Within PBEsol, tetragonal InPS4 in I-4 is found to have an elastic stiffness coefficient c33 of 37.67 GPa, an elastic stiffness coefficient c44 of 20.66 GPa, a Poisson's ratio (Voigt–Reuss–Hill average) of 0.283, a speed of sound (longitudinal, polycrystalline) of 3.742 km/s, a S-wave velocity of the polycrystalline material of 2.057 km/s and an elastic-constant Debye temperature TD of 239.3 K. In experiments on InPS4 (I-4), the C33 is 40.7 GPa (Brillouin scattering) and the C44 is 22.8 GPa (Brillouin scattering).
An ultrathin sheet of PtHf4S8TeSe (+0.75% biaxial strain in its plane) was studied in PBE, where its calculated Eg^dir equals 0.270 eV.
Within PBEsol, Ni4GeSi3 in R3 (-0.5% biaxial strain in the (11-20) plane) is found to have an electronic DOS in a window of about ±0.2 eV centered on the Fermi energy of 0.335 states/eV per atom, an E(ε) − E(0) of 0.480 meV per atom and an average in-plane normal stress (+ tensile, − compressive) of -1.307 GPa.
Within r²SCAN, Ge5Se4Te in C2/m (at 2 GPa) (remark: doubtful) is found to have a minimum first-shell distance around Ge of 2.711 Å and a longest Ge–X distance (X = first-shell neighbor) of 2.902 Å.
Within rev-vdW-DF2, trigonal hafnium zirconium selenide (Hf2ZrSe6) in P-3m1 (-0.8% biaxial strain in the (0001) plane) is found to have a volume per atom of 25.1 Å³/atom.
Within PBE, ZrC2 in I41/amd (on the lattice of ZrO2) is found to have a mean nearest-neighbor separation of 2.072 Å and a mean bond length between the C site and its 3 nearest neighbours of 2.120 Å.
Within Tersoff (force field), 4H-germanium (+1.12% shear strain between [1-100] and [0001]) is found to have a lowest zone-center optical phonon frequency (negative if imaginary) of 75.18 cm⁻¹.
tetragonal titanium vanadium oxide (TiVO4) in I-4m2 was studied in PBE, where its electronic DOS in a window of about ±0.2 eV centered on the Fermi energy equals 0.546 states/eV per atom, its spin polarisation in the vicinity of the Fermi level equals 95.31 %, its largest local spin magnetic moment μ_spin equals 0.793 Bohr magnetons and its ΔE relative to Cm equals 30.33 meV per atom.
monoclinic ordered NbMoSe2.5S0.5 in Pm (+2.4% biaxial strain in the (001) plane) was studied in PBE, where its unit-cell parameter a equals 6.743 Å, its length of lattice vector b equals 3.450 Å, its unit cell dimension c equals 9.177 Å, its mass density equals 6.562 g/cm3, its mean nearest-neighbor separation equals 2.537 Å and its minimum first-shell distance around Se equals 2.462 Å.
tetragonal copper zinc titanium selenide (Cu2ZnTiSe4) in I-42m was studied in SCAN (remark: doubtful: it includes the strain energy of another functional's geometry), where its E_form equals -0.66 eV/atom.
Ni4As3Bi in Pmm2 was studied in PBE, where its unit-cell parameter a equals 3.758 Å, its length of lattice vector b equals 5.131 Å, its unit cell dimension c equals 6.615 Å, its mass density equals 8.704 g/cm3, its mean nearest-neighbor separation equals 2.459 Å and its minimum first-shell distance around As equals 2.400 Å.
Within PBEsol, InNbC2 in P63mc (on the lattice of InVC2) is found to have a harmonic average of the effective mass of holes over crystal directions of 0.632 mₑ.
rhombohedral ordered Sn0.75Ge0.25Te in R3m (+1.2% biaxial strain in the (10-10) plane) was studied in PET-OMat-S (machine-learned potential), where its E(ε) − E(0) equals 1.171 meV per atom and its average in-plane normal stress (+ tensile, − compressive) equals 0.476 GPa.
orthorhombic tungsten titanium oxide (WTiO4) in Cmmm (-1% biaxial strain in the (100) plane) was studied in PBEsol, where its unit-cell parameter a equals 6.647 Å, its length of lattice vector b equals 6.782 Å, its unit cell dimension c equals 2.806 Å, its mass density equals 7.763 g/cm3, its mean nearest-neighbor separation equals 1.958 Å and its minimum first-shell distance around O equals 1.951 Å.
Within r²SCAN, YAlO3 in R32 is found to have a volume per atom of 11.4 Å³/atom. Experiment gives YAlO3 (P63/mmc) a volume of 12.34 Å³/atom (diffraction).
Within PBE0@PBE, GeSi2N4 in Pm (+1.6% biaxial strain in the (001) plane) is found to have a calculated E_gap of 5.50 eV.